Computed values

According to DFT-r2SCAN, Ni<sub>4</sub>HfSi<sub>2</sub> (space group P4<sub>2</sub>/mnm) (spin polarisation off) has an energy of formation of -0.64 eV/atom.

According to PBEsol+DMFT at 600 K, paramagnetic, Cr<sub>3</sub>Zn<sub>2</sub>O<sub>8</sub> (space group R-3m) (double counting: following, kelvin: 600) has a gap of the paramagnet by DMFT of 0.4 eV, a paramagnet's largest lasting local moment along one axis by DMFT of 2.0 μB and a largest instantaneous local moment along one axis by DMFT of 2.36 μB.

According to DFT-r2SCAN, Ga<sub>2</sub>Ca (space group Imma) has an energy of formation of -0.58 eV/atom. Experimentally, Ga2Ca (P63/mmc) has a formation enthalpy of -116 kJ/mol (give or take 0.05, at 298 K, by liquid-gallium solution calorimetry).

At the DFT-r2SCAN level, Ca2H(BH4)3 (space group Pm) shows an energy of formation of -0.37 eV/atom.

According to r2SCAN+rVV10, NiMnAs (space group Pnma) has a density of 7.63 g/cm³, an energy above competing phases of 7 meV/atom, a cohesive energy of 4.22 eV/atom and a states at Fermi level of 0.25 per eV per atom.

According to DFT-r2SCAN, Rh<sub>2</sub>Y<sub>2</sub>B (space group C2/c) (spin polarisation off) has an energy of formation of -0.64 eV/atom.

At the DFT-r2SCAN level, AlAuLa (space group Imm2) shows a volume of 23.7 Å³/atom.

At the DFT-r2SCAN level, Zr<sub>2</sub>GeH (space group I4/mcm) shows an energy of formation of -0.83 eV/atom.

At the r2SCAN+U level, NaCoZr2F11 (space group C2/m) shows a density of 3.67 g/cm³ and an energy above competing phases of 6 meV/atom.

According to the Bethe-Salpeter equation (on r2SCAN's bands), Si<sub>2</sub>O<sub>3</sub>F<sub>2</sub> (space group I-42d) has a binding energy of the lowest singlet exciton by the Bethe-Salpeter equation of 2.564 eV, a height of the first bright exciton above the lowest singlet of 707 meV, a separation of the lowest singlet from the first that isn't dark of 288 meV, a total oscillator strength of the first bright exciton of 0.19 per nm³, a best-polarised oscillator strength of the first bright exciton of 0.3 per nm³ and a height of the lowest singlet exciton above the lowest triplet of 264.2 meV.

At the r2SCAN+rVV10 level, NaBa2ReO6 (space group Fm-3m) shows an energy of formation of -2.61 eV/atom.

At the DFT-r2SCAN level, ZrSb (space group P6<sub>3</sub>/mmc) shows an energy of formation of -0.80 eV/atom.